Simulation summary

Calculations on Ba2BiNbO6 (Fm-3m) with r2SCAN meta-GGA yield a V/N of 16 A^3/atom. Calculations on CrAs (P6₃/mmc) with r2SCAN meta-GGA yield a V/N of 17 A^3/atom. When CrAs (Pnma) is measured, the volume is 15.57 Å³/atom (diffraction). Calculations on FeRhAl2 (P4/mmm) (no spin) with r2SCAN meta-GGA yield a V/N of 12 A^3/atom. Calculations on MnCoIrSi (C2) with r2SCAN meta-GGA yield a V/N of 13 A^3/atom. With r2SCAN meta-GGA, we obtain for YNiHfN3 (C2/m) a V/N of 11 A^3/atom. With r2SCAN meta-GGA, we obtain for Ge₃MoN₃ (P1̄) (non-spin-polarized) a V/N of 13 A^3/atom. Calculations on AgAuSe (C2/m) with r2SCAN meta-GGA yield a V/N of 23 A^3/atom. With r2SCAN+U+rVV10, we obtain for Ni₆O₅(OH)₂ (R3̄m) a V/N of 9 A^3/atom.